Calculated properties

K2BaGeO4 (#82) by PET-OMat-S (machine-learned potential) => volume 21.0 Å³ per atom
Pb3HfTi2O9 (#6) by DFT-PBE => volume 13.6 Å³ per atom
W4NbC5 (I4/mmm) by PET-OMat-S (machine-learned potential) => polycrystalline shear modulus in the Voigt-Reuss-Hill approximation 116.3 GPa, Young's modulus E in the Hill approximation 314.1 GPa, elastic modulus C11 562.9 GPa, elastic modulus C12 291.0 GPa, elastic modulus C13 207.5 GPa, elastic modulus C33 605.5 GPa
ReMoS4 (#51), at 2 GPa by DFT (r2SCAN) => density of states within about 0.4 eV of the Fermi energy 0.388 states/eV per atom
ZrNBr, sheet, -1% biaxial strain in its plane by DFT (LDA) => m_h* (harmonic average over directions) 1.719 m₀, elastic strain energy 2.912 meV/atom, mean normal membrane stress (tension positive) -2.566 N/m
GaP, biaxially strained by +2.4% in the (001) plane by GW (G0W0 from PBE) => calculated VBM–CBM gap 1.69 eV; vs observed: unstrained GaP (zincblende, F-43m): band gap 2.25 eV (indirect)
SbBN2 (#164), uniaxial [0001] strain of +4.5%, laterally clamped by HSE06@PBE => calculated smallest valence-to-conduction band gap at the same k-point 2.701 eV
GeSi2O6 (#5), under +3% shear between [010] and [100] by DFT (r2SCAN) => calculated smallest valence-to-conduction band gap at the same k-point 5.533 eV
InGa5P6 (Cm), +1.5% biaxial strain in the (001) plane by PET-OMat-S+D3(BJ) (machine-learned potential) => volume 21.4 Å³ per atom
NbW2C2N (P3m1) by WC => calculated VBM–CBM gap 0.00 eV
ordered Rb0.6Na0.4Br (#139), at 8 GPa by SevenNet-l3i5 (machine-learned potential) => volume 27.8 Å³ per atom
CrCl3, 2D form by DFT-PBE => average nearest-neighbour interatomic distance 2.356 angstrom, distance between the outermost atomic planes 2.689 angstrom, unit-cell edge length a 6.024 angstrom, mean bond length between the Cr site and its 6 nearest neighbours 2.356 angstrom
W3ReS8 (#187) by GFN1-xTB (tight binding) (remark: doubtful: it relaxed to a cell whose proportions differ from the given one's by over 8%) => volume 17.2 Å³ per atom
3R-MoSe2, biaxially strained by +1.5% in the (0001) plane by r2SCAN+rVV10 => min. optical phonon freq. at Γ (imag. as negative) 167.3 1/cm
vacancy-ordered double perovskite Cs2SnCl6 (Fm-3m), +2.4% uniaxial strain along [001] by PBEsol+D3(BJ) => calculated VBM–CBM gap 2.55 eV; vs observed: unstrained Cs2SnCl6 (Fm-3m): optical gap 4.89 eV (powder, diffuse reflectance)
ordered Mg0.5Zn0.5O (#46) by SevenNet-l3i5 (machine-learned potential) => volume 12.9 Å³ per atom